Simulation summary

Ga1 In3 O6 [R-3] by HSE06@PBE => computed bandgap energy 2.61 eV
zirconium silicate [Cmmm] by PBEsol => atomic volume 10.3 Å³ per atom; vs experiment: ZrSiO4 (I41/amd): volume 10.95 Å³/atom (diffraction)
Pt1 Se6 Sn1 V1 [P3m1], biaxially strained by +1% in the (0001) plane by rev-vdW-DF2 => lattice constant a 3.758 Å, c-axis lattice parameter 16.69 Å, mass density 6.823 g/cc, average nearest-neighbor distance ⟨d_NN⟩ 2.604 Å, shortest Pt–neighbor distance in the first coordination shell 2.529 Å, maximum distance from Pt to its first-shell neighbors 2.533 Å
clinoenstatite (magnesium metasilicate), (010) in-plane biaxial strain of +1.6%, no out-of-plane cell relaxation by rigid-ion Morse (force field) => strain energy E_s 3.544 meV/atom, average of the two in-plane principal stresses (tension taken as positive) 3.063 GPa
Pb2Ge2Se2TeS [P4/mmm] by PET-MAD-S 1.6 (machine-learned potential) (remark: without LO-TO splitting) => maximum zone-center phonon frequency (no LO-TO splitting) 174 1/cm
Cd1 Fe1 O2 [P4/mmm], at p = 1.5 GPa by PBEsol => DOS within ~0.2 eV of E_F 0.506 states/eV per atom, Fermi-surface average of v_F 3.588 10⁵ m/s, spin polarisation near the Fermi level -62.96 %, largest local magnetic moment (spin contribution) 2.874 μB
Fe1 Ni4 Pd2 Pt1 [P4mm] by EAM (force field) => G_VRH 56.88 GPa, Young's modulus (Voigt–Reuss–Hill average) 153.8 GPa, elastic stiffness c11 226.1 GPa, elastic stiffness c12 140.3 GPa, elastic stiffness c13 158.3 GPa, elastic stiffness c33 198.5 GPa
Fe2 Ir3 Ni2 Pd1 [Pmm2] by WC (remark: not the ground state) => DOS within ~0.2 eV of E_F 1.057 states/eV per atom, spin polarisation near the Fermi level -5.16 %, largest local magnetic moment (spin contribution) 2.918 μB
WVN2 [P3m1] by revPBE => computed bandgap energy 0.00 eV
La2AuSn3Si3 [Amm2], at 1 GPa by vdW-DF-C09 => DOS within ~0.2 eV of E_F 0.300 states/eV per atom
O8 Si3 Sn1 [P3m1], lattice fixed to that of GeSi3O8 by r2SCAN+rVV10 => computed direct band gap 4.379 eV
KLiMn3O6 [C2], at 8 GPa by PBEsol => computed bandgap energy 0.46 eV
Fe1 Mn1 Ni1 Pt1 [Cmmm] by r²SCAN => DOS within ~0.2 eV of E_F 0.739 states/eV per atom, spin polarisation near the Fermi level -56.22 %, largest local magnetic moment (spin contribution) 3.634 μB
Hf1 Sn1 [P213] by WC => DOS within ~0.2 eV of E_F 0.840 states/eV per atom
Ge1 Si1 [Pmna], biaxially strained by -1% in the (001) plane by HSE06 => computed direct band gap 1.234 eV
Cu1 W2 [Fm-3m] by PBE => DOS within ~0.2 eV of E_F 0.877 states/eV per atom, Fermi-surface average of v_F 4.452 10⁵ m/s
C2 Ta1 V1 [R-3m] by optB88-vdW => heat of formation -0.59 eV/atom
Mo3 N4 Nb1 [P63mc], at p = 5 GPa by r²SCAN => DOS within ~0.4 eV of E_F 0.426 states/eV per atom
Dy1 Zn1 [Pm-3m] by PBE => mass density 8.017 g/cc, average nearest-neighbor distance ⟨d_NN⟩ 3.130 Å, lattice constant a 3.614 Å, mean distance d_avg of the 8 nearest atoms from the Dy site 3.130 Å; vs experiment: a = 3.563 Å (CsCl type)
NbMn2Al [Fm-3m], on the lattice of VMn2Al by PBE => DOS within ~0.2 eV of E_F 0.734 states/eV per atom, Fermi-surface average of v_F 2.518 10⁵ m/s, spin polarisation near the Fermi level -86.49 %, largest local magnetic moment (spin contribution) 1.122 μB, Drude plasma energy ħω_p averaged over directions 3.296 eV, direction-averaged resistivity scaling figure of merit (ρ_0λ) 12.90 10⁻¹⁶ Ω m²
Ba2 Co1 P3 [P21/c] by PBE => atomic volume 24.3 Å³ per atom
Au4 Br3 N3 [C2] by r²SCAN => heat of formation 0.85 eV/atom
Nb1 Sc1 Te2 [P-3m1] by r²SCAN => DOS within ~0.2 eV of E_F 0.442 states/eV per atom, Fermi-surface average of v_F 2.773 10⁵ m/s
FeCo2Pt4 [R-3m] by PBEsol => DOS within ~0.2 eV of E_F 0.976 states/eV per atom, spin polarisation near the Fermi level -53.99 %, largest local magnetic moment (spin contribution) 2.847 μB
Ga1 N5 Sc4 [C2/m] by PBE (remark: doubtful: it includes the strain energy of another functional's geometry) => heat of formation -1.49 eV/atom
Ga2AlSbAs2 [I-4m2] by PET-MAD-S 1.6 (machine-learned potential) => atomic volume 24.8 Å³ per atom
As3 Mg2 P1 Pb2 [R3m] by PET-MAD-S 1.6 (machine-learned potential) => atomic volume 28.7 Å³ per atom
sphalerite-type cadmium selenide by PBE => Poisson's ratio from the Hill-averaged bulk and shear moduli 0.349, polycrystalline longitudinal sound velocity 3.484 km/s, polycrystalline shear wave velocity 1.677 km/s, Debye temperature from elastic constants 180.9 K; vs experiment: CdSe (P63mc): Poisson's ratio 0.37, longitudinal speed of sound 3.63 km/s, transverse speed of sound 1.54 km/s (single crystal, 300 K, piezoelectrically active shear mode), Debye temperature 181 K
Mg1 O4 Zn3 [P3m1], biaxially strained by -2.4% in the (11-20) plane by PBEsol => strain energy E_s 7.067 meV/atom, average of the two in-plane principal stresses (tension taken as positive) -3.818 GPa
Al3 As2 P1 [P3m1], lattice fixed to that of Ga3PAs2 by mBJ => computed bandgap energy 2.09 eV
3C-SiC [F-43m], +0.75% uniaxial strain along [110] by WC (remark: doubtful: the result may have an error that comes from the set-up or the analysis) => electron effective mass m* 0.30 m_0; vs experiment: unstrained SiC (3C, F-43m): electron mass 0.32 m_e (conductivity)
N5 Sb3 [Cmcm], +1.2% [001] uniaxial strain by PBEsol => strain energy E_s 1.502 meV/atom, uniaxial stress (+ tensile, − compressive) 2.971 GPa